{"compound": "LaAgZnAs₂", "space_group": "P3m1", "system": "sheared by +3.6% between the [11̄00] and [0001] axes", "method": "DFT (PBEsol)", "energy relative to the unstrained cell [meV/atom]": -0.282, "shear stress [GPa]": 0.060}
{"compound": "MnPtSb", "space_group": "P4₂/mmc", "method": "DFT (PBEsol)", "magnetic moment [μB/atom]": 1.45, "expt.": "MnPtSb (F-43m): saturation moment per atom = 1.36 μB (polycrystal, 100 K, magnetometry)"}
{"compound": "Pb₃HfTi₂O₉", "space_group": "P4/mmm", "method": "DFT (PBE)", "remark": "doubtful: it includes the strain energy of another functional's geometry", "formation energy [eV/atom]": -2.37}
{"compound": "InVO₂S₂", "space_group": "Cmmm", "method": "PET-MAD-S 1.6 (machine-learned potential)", "shear modulus (Hill average) [GPa]": 45.74, "Young's modulus (Hill average) [GPa]": 122.5, "Poisson's ratio (Hill average)": 0.340, "longitudinal speed of sound in a polycrystal [km/s]": 6.284, "transverse speed of sound in a polycrystal [km/s]": 3.096, "elastic Debye temperature [K]": 417.9}
{"compound": "α-germanium(II) sulfide", "method": "GW (G₀W₀@PBE)", "remark": "doubtful: the k-points may have missed a band edge, or a crossing of bands", "calculated band gap [eV]": 1.41, "expt.": "band gap = 1.8 eV (300 K)"}
{"compound": "FeCd₁₃", "space_group": "C2/m", "system": "uniaxial strain ε = +3% along [010]", "method": "DFT (PBEsol)", "volume [Å³/atom]": 20.1}
{"compound": "Au₂Mg", "space_group": "I4/mmm", "method": "PBEsol+D3(BJ)", "volume [Å³/atom]": 16.6}
{"compound": "tetragonal caesium superoxide", "space_group": "I4/mmm", "method": "DFT (PBE)", "density of states within about 0.2 eV of the Fermi level [states/eV per atom]": 2.243, "mean Fermi velocity [10⁵ m/s]": 0.838, "Drude plasma energy (mean over directions) [eV]": 1.644, "Drude plasma energy (in the basal plane) [eV]": 1.258, "Drude plasma energy (along c) [eV]": 2.223, "resistivity times mean free path, ρλ (mean over directions) [10⁻¹⁶ Ω m²]": 15.50}
{"compound": "HfZrGe₂O₈", "space_group": "C2/m", "system": "uniaxial strain ε = +0.5% along [010]", "method": "MACE-MPA-0 (machine-learned potential)", "volume [Å³/atom]": 11.4}
{"compound": "AlB₂N₃", "space_group": "C2/m", "method": "DFT (LDA)", "remark": "doubtful: it includes the strain energy of another functional's geometry", "formation energy [eV/atom]": -1.23}
{"compound": "La2Sc2SnSi", "space_group": "I4mm", "method": "DFT (PBE)", "density of states within about 0.2 eV of the Fermi level [states/eV per atom]": 1.351}
{"compound": "NbVW2", "space_group": "Cm", "method": "DFT (LDA)", "remark": "doubtful: it includes the strain energy of another functional's geometry", "energy relative to the P2/m order with 50% unlike pairs [meV/atom]": -0.714}
{"compound": "HfGe₂TiO₈", "space_group": "C2/m", "system": "-2% isotropic strain within the (010) plane", "method": "GLLB-SC", "electron effective mass [m_e]": 0.57}
{"compound": "BiFeO3", "space_group": "P4mm", "method": "r2SCAN+rVV10", "magnetic moment [μB/atom]": 0.00, "expt.": "BiFeO3 (perovskite): saturation moment per atom = 0.01 μB (in a saturating field, 5 K, weak ferromagnetism of canted antiferromagnet, epitaxial film, SQUID magnetometry)"}
{"compound": "ordered AlP₀.₅As₀.₅", "space_group": "Cm", "method": "PBE+SOC", "remark": "doubtful", "electron effective mass [m_e]": 0.32}
{"compound": "KCuZrS₃", "space_group": "Cmcm", "method": "LAK", "remark": "doubtful: it includes the strain energy of another functional's geometry", "formation energy [eV/atom]": -1.53}
{"compound": "La₂MnCoSi₂", "space_group": "P4̄m2", "method": "SevenNet-0 (machine-learned potential)", "formation energy [eV/atom]": -0.62}
{"compound": "SnSiO4", "space_group": "Cmmm", "system": "+1.6% biaxial strain in the (001) plane", "method": "PET-OMAD-S (machine-learned potential)", "remark": "without LO-TO splitting", "highest zone-center phonon [cm-1]": 791}
{"compound": "In3GaTe4", "space_group": "P3m1", "system": "-1% biaxial strain in the (0001) plane", "method": "PBE+D3(BJ)", "lattice constant a [Å]": 4.208, "lattice constant c [Å]": 17.48, "density [g/cm³]": 5.729, "mean distance to the nearest neighbour [Å]": 2.754, "shortest distance from Ga to its first shell of neighbours [Å]": 2.620, "longest distance from Ga to its first shell of neighbours [Å]": 2.724}
{"compound": "ZrMn₄Al₈", "space_group": "I4/mmm", "method": "MACE-MPA-0 (machine-learned potential)", "elastic constant C44 [GPa]": 62.82}
{"compound": "MoRu2Al", "space_group": "Fm-3m", "method": "DFT (PBE)", "lowest optical phonon at the zone centre (negative if imaginary) [cm⁻¹]": 139.7}
{"compound": "VMnB₄", "space_group": "Pmmm", "system": "+1.2% isotropic strain within the (100) plane", "method": "DFT (PBE)", "density of states within about 0.2 eV of the Fermi level [states/eV per atom]": 0.438, "spin polarisation near the Fermi level [%]": 10.51, "largest spin moment on one atom [μB]": 1.748, "energy relative to the unstrained cell [meV/atom]": 3.938, "mean in-plane stress, positive in tension [GPa]": 6.920}
{"compound": "rock-salt titanium(III) nitride", "method": "DFT (PBEsol)", "density of states within about 0.4 eV of the Fermi level [states/eV per atom]": 0.401, "highest zone-centre vibration of the computed cell [cm⁻¹]": 565.4}
{"compound": "HfW₂MoN₄", "space_group": "P3̄m1", "system": "(101̄0) plane strained biaxially by +3%, remaining dimensions unchanged", "method": "DFT (PBE)", "density of states within about 0.2 eV of the Fermi level [states/eV per atom]": 0.392, "energy relative to the unstrained cell [meV/atom]": 45.30, "mean in-plane stress, positive in tension [GPa]": 21.50}